DFT results

LaScO$_3$ (P3m1, trigonal), at a pressure of 1.5 GPa
functional: r²SCAN
atomic volume: 13.7 Å3/atom
experiment: LaScO3 (Pnma) at ambient pressure: volume 13.31 Å³/atom (diffraction)

Mg$_2$HgZnSe$_4$ (P4mm, tetragonal)
functional: MACE-MPA-0 (machine-learned potential)
remark: doubtful: it relaxed to a cell whose proportions differ from the given one's by over 8%
atomic volume: 23.1 Å3/atom